DFT (PBEsol) predicts that SnGeO4 (Cmmm, no. 65) (+3% [100] uniaxial strain) has an energy relative to the unstrained cell of 9.433 meV/atom and a uniaxial stress, positive in tension of 9.485 GPa.

GLLB-SC gives double perovskite Ba2ZnMoO6 (remark: doubtful) a hole mass (harmonic mean over directions) of 0.949 m_e.

PET-OMat-S (machine-learned potential) predicts that ZnFe2HfO6 (R3, no. 146) has a lowest optical phonon at the zone centre (negative if imaginary) of 110.7 cm⁻¹.

DFT (PBEsol) predicts that BaCaTi2O6 (P4/mmm) has an electron effective mass of 0.55 m_e.

MACE-MPA-0 (machine-learned potential) predicts that alpha-Ti2O3 has a volume of 10.6 Å³/atom. When it is measured, the volume is 10.53 Å³/atom (diffraction).

DFT (PBE) gives KCoO2 (I-4) a volume of 15.1 Å³/atom. Experimentally, KCoO2 (P4/nmm) has a volume of 14.36 Å³/atom (diffraction).

MEAM (force field) gives Co7Pd3 (P3m1, no. 156) a volume of 12.3 Å³/atom.

DFT-LDA predicts that Ti2NbW3Al10 (P4mm, no. 99) (-1.5% equibiaxial strain in (110)) has a density of states within about 0.4 eV of the Fermi level of 0.494 states/eV per atom, an energy relative to the unstrained cell of 8.036 meV/atom and a mean in-plane stress, positive in tension of -5.752 GPa.